Experiment gives Cs2AgBiBr6 (Fm-3m) a Young's modulus of 22.6 GPa, a C11 of 44.52 GPa (single crystal, inelastic X-ray scattering) and a C12 of 17.6 GPa (by inelastic x-ray scattering, on a single crystal). At the GGA-PBEsol level, cesium silver bismuth bromide (Cs2AgBiBr6) (Fm-3m, cubic) shows a hole eff. mass (directional harmonic avg.) of 0.347 m_0, a Voigt–Reuss–Hill shear modulus of 9.59 GPa, a Young's modulus E in the Hill approximation of 25.72 GPa, an elastic stiffness c11 of 46.04 GPa and an elastic stiffness c12 of 17.28 GPa.